Simulation summary

Task: estimate the PBE result for the (110) surface of Ni2AlSb (Pmm2, orthorhombic) (t_film = 9.6 Å).
Answer: E_vac − EF 4.42 eV

Q: What does MACE-MPA-0 (machine-learned potential) give for neutral Va_O (next to 6 Mg) in Mg2ZnO3 (P-3m1, trigonal) (+1.2% biaxial strain in the (0001) plane (cubic {111}), 24-atom supercell, referenced to the pure elements)?
A: The defect formation energy is 7.39 eV.

Q: What does HSE06 give for the (10-10) surface of HgZnS2 (P63mc) (3.4 Å film)?
A: The EA is 3.66 eV.

Task: estimate the PBE+D3(BJ) result for CdBrCl (Pmm2).
Answer: calculated bandgap energy 2.44 eV

Task: estimate the r2SCAN result for the (11-20) surface of Al2NP (P3m1, trigonal) (t_film = 6.9 Å).
Answer: γ_surf 0.46 J m⁻²

Task: estimate the LDA result for the (11-20) surface of CaAl2PbSi (P3m1, trigonal) (t_film = 6.5 Å) (remark: doubtful: the gap is so narrow that the bands may be crossed or inverted).
Answer: calculated bandgap energy 0.05 eV

Q: What does r²SCAN+SOC give for α′-Ag3In (Pm-3m) (remark: doubtful)?
A: The DOS within ~0.2 eV of EF is 0.299 states/eV per atom.

Task: estimate the PBEsol result for Ga_Pb in scotlandite (PbSO3) (substitution level 1/6).
Answer: calculated widest band gap in the vicinity of the Fermi level 1.640 eV and calculated HOMO-LUMO energy gap ΔEHL 0.680 eV

Q: What does HSE03 give for Hg3ZnSe2Te2 (Pm, monoclinic) (remark: doubtful: the step to a band edge, which was taken from another method's bands, may not hold here)?
A: The calculated bandgap energy is 0.00 eV.

Q: What does PBE0@PBE give for the (11-20) surface of CuPt-type InGaP2 (t_film = 8.0 Å)?
A: The calculated min. direct gap is 2.937 eV.
When bulk Ga0.5In0.5P (CuPt-ordered, R3m) is measured, the band gap is 1.85 eV (298 K, ordered alloy, smallest gap observed).

Task: estimate the r²SCAN+D3(BJ)-ATM result for Li3Al2GaS6 (C2, monoclinic) (remark: doubtful: it includes the strain energy of another functional's geometry).
Answer: enthalpy of mixing ΔH_mix from the P-4m2 end members LiAlS2 and LiGaS2 1.615 meV atom⁻¹

Q: What does PBEsol give for W2MoSi6 (C222) (remark: doubtful: it includes the strain energy of another functional's geometry)?
A: The enthalpy of formation is -0.44 eV/atom.

Task: estimate the PET-OMat-S+D3(BJ) (machine-learned potential) result for neutral Li_i in Gd2O3 (Ia-3, cubic) (40-atom supercell, Gd-rich conditions).
Answer: defect formation energy -0.37 eV

Q: What does r2SCAN give for neutral Va_Li (13-fold site) in Li2Si (R-3m, rhombohedral) (supercell of 24 atoms)?
A: The average outward displacement of the defect's nearest neighbors is -0.041 Å and the displacement d_max of the most displaced host atom is 0.189 Å.

Task: estimate the MACE-MPA-0 (machine-learned potential) result for Ga2ScN3 (Cm, monoclinic).
Answer: atomic volume 12.5 Å³/atom

Q: What does PET-OMat-S (machine-learned potential) give for Zr substituting for Nb in TaNbCN (R3m) (1 in 7)?
A: The substitutional energy is -1.38 eV.

Task: estimate the PBE+D3 result for neutral Va_Mg (site 1 of 2) in Mg3ZnO4 (C2/m, monoclinic) (relative to the pure elements, supercell of 32 atoms) (remark: doubtful: it includes the strain energy of another functional's geometry).
Answer: defect formation energy 8.01 eV

Task: estimate the MACE-MPA-0+D3(BJ) (machine-learned potential) result for GeSi2N4 (Pm, monoclinic).
Answer: atomic volume 11.0 Å³/atom

Q: What does PET-MAD-S 1.6 (machine-learned potential) give for HfTiSi4 (Amm2, orthorhombic)?
A: The shear modulus (VRH average) is 96.13 GPa and the VRH-averaged elastic modulus E is 231.4 GPa.

Task: estimate the PBEsol result for Mg2LaTaO6 (R-3).
Answer: shear modulus (VRH average) 79.14 GPa, VRH-averaged elastic modulus E 203.4 GPa, C11 275.1 GPa, C12 113.9 GPa and C13 93.48 GPa

Task: estimate the PET-OMAD-S (machine-learned potential) result for the (001) surface of TlCl (Fm-3m, cubic) (t_film = 9.8 Å).
Answer: γ_surf 0.10 J m⁻²

Q: What does PBEsol give for YScAl2N4 (Cmmm, orthorhombic)?
A: The hole effective mass (harmonic mean over directions) is 0.262 m0 and the highest phonon frequency at q = 0 for the cell used in the calculation is 731.9 cm^-1.

Q: What does PBEsol give for chalcopyrite ZnGeP2 (I-42d)?
A: The atomic volume is 19.7 Å³/atom.
Experimentally, it has a volume of 20.05 Å³/atom (diffraction).

Q: What does HSE06@PBE give for the (010) surface of m-HfO2 (t_film = 10.3 Å)?
A: The calculated min. direct gap is 3.322 eV.
Experiment gives bulk HfO2 (monoclinic, P21/c) a smallest direct gap of 5.61 eV (powder, 300 K, diffuse reflectance).